Computed values

When monoclinic GeSe15O32 [#8] is calculated with DD-r2SCANH with spin-orbit coupling, the calculated electronic band gap is 5.3 eV.

When orthorhombic ThTaB4 (131) [#65] is calculated with r2SCAN+rVV10, the surface energy σ is 2.6 J/m^2.

When tetragonal ZrNiGe2 [#129] is calculated with r2SCAN (remark: the magnetic order is undecided), the net magnetic moment μ is 0.2 μB per atom.

When tetragonal Ta4W2Mo3 (107) [#139] is calculated with r2SCAN, the surface energy σ is 3.2 J/m^2.

When cubic Cd2Nb2O7 [#227] is calculated with r2SCAN (remark: no self-trapped carrier was found), the stabilization energy due to electron self-trapping is 0.00 eV.

We ran the study of a defect in HSE06 (with r2SCAN+rVV10's lattice and size correction) on a gallium-for-germanium substitution (GaGe) in orthorhombic GeS and found that its donor level below the CBM (HSE06) is 1.21 eV, its HSE06 acceptor ionisation energy of the defect, measured from the top of the valence band is 0.63 eV and its HSE06-calculated depth ΔE of the deepest defect level from the closer of Ec and Ev is 0.63 eV.

We ran r2SCAN on tetragonal CaMnRuGe2 [#119] and found that its net magnetic moment μ is 0.6 μB per atom.

We ran r2SCAN on hexagonal Mn2Ge [#194] and found that its density is 6.83 g/cm3, its energy above the convex hull of competing phases is 41 meV per atom, its energy of cohesion is 3.59 eV atom⁻¹ and its total DOS at the Fermi energy is 0.52 per eV per atom.

We ran band alignment in G0W0 (on r2SCAN's bands) on the (0001) surface of Sc2GeTe4 [R-3m] and found that its ionization energy (G0W0) is 5.87 eV and its E_vac − E_CBM (G0W0, most stable face) is 4.65 eV.

When CoSn-type FeSn (double counting: fixed, kelvin: 600) is calculated with r2SCAN+DMFT at 600 K with a fixed double counting, paramagnetic, the paramagnetic DMFT band gap is 0.0 eV and the maximum persistent local moment μ_loc (one Cartesian component, paramagnetic DMFT) is 1.53 Bohr magnetons. When FeSn (P6/mmm) is measured, the band gap is 0 eV (metallic, no gap).

We ran r2SCAN on the (20-21) surface of YCo3Ni2 [P6/mmm] and found that its surface energy σ is 2.1 J/m^2.

We ran r2SCAN on orthorhombic CsErMgTe3 [#63] and found that its G is 13 GPa and its Young's modulus E is 32 GPa.

When tetragonal V2Sb (100) [#139] is calculated with r2SCAN (remark: on (100), with the saddle 1.05 eV below the gas), the dissociative adsorption barrier of gas-phase H2O (r2SCAN) is 0.00 eV.

We ran r2SCAN on rock-salt BaO (100) [#225] and found that its *H2O adsorption energy ΔE from r2SCAN is -0.75 eV.

When trigonal TiTaC [#156] is calculated with r2SCAN, the density is 9.94 g/cm3, the energy above the convex hull of competing phases is 52 meV per atom, the energy of cohesion is 7.41 eV atom⁻¹ and the total DOS at the Fermi energy is 0.65 per eV per atom.

We ran r2SCAN on interstitial carbon (C_i) in monoclinic Sc5TaN6 [#12] and found that its binding energy for single-C insertion is -4.12 eV, its effective volume of one added carbon atom is 12.7 Å^3 and its difference in total cell magnetic moment (with minus without one interstitial C atom) is 0.00 Bohr magnetons.

When CuHg2AlS4 [I-42m] is calculated with r2SCAN, the volume per atom is 22 Å^3/atom.

When Ni5Si3 [P63/mcm] is calculated with r2SCAN, the E_f is -0.5 eV atom⁻¹.

When orthorhombic ZnTa2O6 [#44] is calculated with HSE06, the E_f is -2.6 eV atom⁻¹.

When tetragonal ThNI [#129] is calculated with r2SCAN+rVV10, the bulk modulus B is 39 GPa.

When monoclinic CaZn2Si2 (10-1) [#12] is calculated with r2SCAN+rVV10, the electron work function is 4.3 eV.

When tetragonal Ag2BeGeSe4 (101) [#82] (different surface termination) is calculated with r2SCAN+rVV10, the surface energy σ is 0.5 J/m^2.

When La5Sb3 [P63/mcm] is calculated with r2SCAN, the G is 30 GPa and the Young's modulus E is 77 GPa.

We ran DD-r2SCANH with spin-orbit coupling on 2H-WS2 and found that its difference between the lowest direct and fundamental band gaps (E_dir − Eg) in DD-r2SCANH is 0.56 eV.